Simulation summary

[DFT (r2SCAN)] BaHfSi₃O₉ (P6̄c2): E_form = -3.3 eV per atom
[DFT (r2SCAN)] (100) ZnTa₂N₄ surface (Fd3̄m) (remark: may be polar): E_surf = 1.6 J/m2
[DFT (r2SCAN)] (112̄0) γ2-Mn₅Al₈ surface: workfunction = 4.3 eV
[DFT (r2SCAN)] (110) In(TeO₃)F surface (P2₁/m): E_surf = 0.6 J/m2
[DFT (r2SCAN)] Ba₃CoO₅ (I4/mcm): V/N = 17 Å3/atom
[hybrid DFT (HSE06)] NbSb₃O₈ (P1): net magnetization = 0.0 μB per atom
[DFT (r2SCAN)] Y₃Ni₆Cu₂ (Im3̄m): theoretical band-gap energy = 0.0 eV
[r²SCAN+rVV10] (001) Cu₂ZnSiSeS₃ surface (Cm): electron affinity at the semilocal level = 3.29 eV, semilocal ionization energy = 4.76 eV
[DFT (r2SCAN)] (112) CaAg₂Bi₂ surface (P4/nmm): E_surf = 0.4 J/m2
[r²SCAN+rVV10] (010) Hg₂InBr surface (Cmcm): E_surf = 0.3 J/m2
[DFT (r2SCAN)] DyFeCo₃Ga (Cccm): density ρ = 8.86 g/cm³, DOS at EF = 0.716 per eV per atom
[r²SCAN for the defects, against the other code's G0W0 band edges] rhombohedral NaNbO₃ (R3c): p-type Fermi-level pinning energy relative to the G₀W₀ valence band maximum = 1.86 eV, n-type pinning energy below the G0W0 conduction band minimum = -0.01 eV
[DFT (r2SCAN)] Hf₃Co (Cmcm): V/N = 19 Å3/atom
[a hydrogen-like model (on r²SCAN's band mass)] CdIn₂GeN₄ (I4̄2m), O_{N} (remark: a hydrogen-like estimate): donor ionisation energy EC − ED calculated with HSE06 = 0.01 eV, deepest defect energy level above the VBM or below the CBM, whichever is closer (DFT-HSE06) = 0.01 eV
[r²SCAN+rVV10] CsTi₂OTe₂ (P4/mmm): density ρ = 5.50 g/cm³, energy relative to competing phases = -38 meV atom⁻¹, E_coh = 4.80 eV per atom, DOS at EF = 0.30 per eV per atom
[DFT (r2SCAN)] LaMn₂PN (Cmcm): net magnetization = 0.0 μB per atom
[DFT (r2SCAN)] HfTi₂C₃ (Immm), Nᵢ: volume change on inserting one N atom = 10.8 Å3, ΔM_tot of the cell on adding one N atom = 0.00 μ_B
[DFT (r2SCAN)] LaYO₂(O₂) (P2₁/m): theoretical band-gap energy = 3.2 eV
[DFT (r2SCAN)] Sm₃Si₆N₁₁ (P4bm): V/N = 12 Å3/atom
[DFT (r2SCAN)] Tb3Dy2S6 (C2/m) (remark: 4f levels left out): theoretical band-gap energy = 0.0 eV
[r²SCAN+rVV10] Rb₆HgSe₄ (P6₃mc): E_form = -1.2 eV per atom
[HSE06, as a correction to r²SCAN+rVV10] (101) Cs₂GeO₂Se surface (P1̄) (remark: about 1.7 eV less on a face of like energy): ionization energy (HSE06) = 5.30 eV, depth of the HSE06 conduction band minimum below the vacuum level = 1.51 eV
[the study of doping limits (r²SCAN+rVV10, against HSE06's band edges)] CdAl₄P₄Se (Cm): p-type doping limit relative to the valence band maximum = 0.62 eV, n-type pinning energy below the CBM = 0.305 eV
[DFT (r2SCAN)] Ti₃Be₂ (P4/mbm), nonmagnetic calculation: V/N = 14 Å3/atom
[DFT (r2SCAN)] Ni₇Pd (Fm3̄m): E_form = 0.0 eV per atom
[hybrid DFT (HSE06)] c-BP: theoretical smallest valence-to-conduction band separation at the same k-point = 4.34 eV; vs measured: BP (F-43m): smallest direct gap 4.25 eV (film, photo- and electroreflectance)
[r²SCAN+rVV10] In7SbSe20 (Cm), (10-1) surface (remark: may be polar): E_surf = 0.2 J/m2
[RPBE] MnNb3O6 (C2/m), (11-1) surface: ΔE_OH* (RPBE) = -1.09 eV, ΔE_OOH* (RPBE) = 2.95 eV, RPBE adsorption energy difference (OH minus OOH) = -4.039 eV
[DFT (PBEsol)] (103) ScZr₂N₃ surface (Immm): E_surf = 1.6 J/m2
[DFT (r2SCAN)] HgNb₂O₆ (Pbcn): theoretical band-gap energy = 3.2 eV
[DFT (r2SCAN)] InAl₂N₃ (Cmc2₁): B0 = 186 GPa
[DFT (r2SCAN)] (101) La₂Ir₃Sn₅ surface (Ibam): r2SCAN-calculated energy of nondissociative adsorption of H₂O = -0.81 eV